Calculations on PdGe (P213) with rMS-RPBEl yield an average volume per atom of 15.6 A^3/atom. Experimentally, PdGe (Pnma) has a volume of 15.75 Å³/atom (diffraction).

Calculations on Rb2KPdCl2F4 (I4/m) with DFT (PBEsol) yield an average volume per atom of 21.9 A^3/atom.

With HSEsol, we obtain for Mg2Sc2Au2AgZn (P-4m2) an average volume per atom of 17.9 A^3/atom.

Calculations on Rb2Pt3Se4 (No. 69) with DFT (PBEsol) yield an average volume per atom of 27.0 A^3/atom.